PET-OMat-S+D3(BJ) (machine-learned potential) gives CsKTe (space group F-43m) (remark: without LO-TO splitting) a maximum zone-center phonon frequency (no LO-TO splitting) of 88 cm-1.

MACE-MPA-0 (machine-learned potential) predicts that ZnY$_{2}$O$_{4}$ (space group Fd$\bar{3}$m, no. 227) has a frequency of the lowest Γ-point optical mode (negative values denote imaginary frequencies) of 58.67 cm-1.

DFT-HSE06 gives Ga4PAs2Sb (space group I-4) a calculated energy band gap of 1.18 eV.

DFT-r2SCAN gives Sc$_{4}$Pb$_{3}$Ge (space group Cm, no. 8) a calculated energy band gap of 0.00 eV.

DFT-PBEsol gives Pb$_{4}$Se$_{3}$S (space group Pm$\bar{3}$m, no. 221) a bulk modulus B$_{0}$ of 55 GPa.

MS-B86bl gives Ta$_{2}$Ru (space group P$\bar{3}$m1, no. 164) (remark: doubtful: it includes the strain energy of another functional's geometry) a formation energy from the elements of -0.32 eV atom⁻¹.

rMS-RPBEl predicts that Fr$_{2}$GeCl$_{4}$ (space group I4/mmm, no. 139) has a V/N of 38.6 A^3/atom.

PET-OMAD-S (machine-learned potential) gives MgCdTe$_{2}$ (space group R3m, no. 160) a V/N of 33.8 A^3/atom.

PET-OMat-S (machine-learned potential) gives Hf4Ge4SeS3 (space group I4mm) a V/N of 17.9 A^3/atom.

DFT-PBEsol predicts that Pd$_{2}$Si (space group P4/nmm, no. 129) has a V/N of 14.3 A^3/atom. As measured, Pd2Si (P-62m) has a volume of 13.94 Å³/atom (diffraction).

PBEsol+SOC predicts that Co$_{4}$Ti$_{3}$Fe (space group Im$\bar{3}$m, no. 229) has a density of states N(E) averaged over approximately E$_{F}$ ± 0.2 eV of 1.632 states/eV per atom, a largest on-site spin moment of 2.641 Bohr magnetons and a largest absolute orbital contribution to an atom's magnetic moment of 0.093 Bohr magnetons.

WC predicts that Au$_{3}$Ag$_{2}$In (space group P$\bar{6}$m2, no. 187) (strained +0.75% in shear between [11$\bar{2}$0] and [0001]) has a density of states N(E) averaged over approximately E$_{F}$ ± 0.2 eV of 0.280 states/eV per atom, a total energy per atom referenced to zero strain of 0.089 meV atom⁻¹ and a τ of 0.220 GPa.

CAM-B3LYP+SOC predicts that HfThCl$_{8}$ (space group I$\bar{4}$m2, no. 119) has a calculated energy band gap of 7.59 eV.

PET-OMAD-S (machine-learned potential) gives CsMgAs (space group P4/nmm) a formation energy from the elements of -0.69 eV atom⁻¹.

DFT-r2SCAN predicts that CaTiF$_{6}$ (space group Fm$\bar{3}$m, no. 225) has a calculated energy band gap of 5.36 eV.

GLLB-SC predicts that Te$_{2}$Se (space group P6$_{3}$mc, no. 186) (at 1.5 gigapascals) has a calculated minimum direct band gap of 0.807 eV.

DFT-HSE06 predicts that Ti$_{3}$Rh (space group Pm$\bar{3}$n, no. 223) has a density of states N(E) averaged over approximately E$_{F}$ ± 0.2 eV of 1.004 states/eV per atom.

DFT (LDA) gives BaMnGe (space group P4/nmm) a net magnetization of 1.09 μB/atom.

DFT-r2SCAN gives NaBiTi$_{2}$O$_{6}$ (space group P4mm, no. 99) an a of 5.358 Å, a calculated density of 5.567 g/cm3 and an average nearest-neighbor distance of 1.945 Å. Measurements on Na0.5Bi0.5TiO3 (alloy, rhombohedral perovskite, R3c) find a density of 6.01 g/cm³ (ceramic, X-ray density, powder XRD Rietveld).

SevenNet-0 (machine-learned potential) predicts that MgLaAu2Zn2 (space group P-3m1) (remark: without LO-TO splitting) has a maximum zone-center phonon frequency (no LO-TO splitting) of 168 cm-1.

PET-OMAD-S (machine-learned potential) gives InGaAl3Sb5 (space group Imm2, no. 44) a formation energy from the elements of -0.10 eV atom⁻¹.

DFT-PBEsol gives rhombohedral LaCuO$_{3}$ (biaxially strained by -1% in the (10$\bar{1}$0) plane) a calculated energy band gap of 0.00 eV.

MACE-MPA-0 (machine-learned potential) gives Li$_{3}$Nb$_{3}$Fe$_{2}$OsSn$_{3}$ (space group Imm2, no. 44) a formation energy from the elements of -0.22 eV atom⁻¹.

SCAN+rVV10 gives CdZnSe2 (space group I-42d) a V/N of 25.2 A^3/atom.